Calculated properties

With HSE06@PBE, we obtain for LaY2LuO6 in P3m1 (+1.5% uniaxial strain along [0001]) a computed lowest direct bandgap of 6.021 eV.
In experiments on unstrained Si3N4 (cubic spinel, Fd-3m), the band gap is 4.8 eV (powder, soft X-ray absorption and emission spectroscopy). With HSE06@PBE, we obtain for beta-Si₃N₄ (biaxial ε∥ = +1.6%, (112̄0) plane) a computed lowest direct bandgap of 5.806 eV.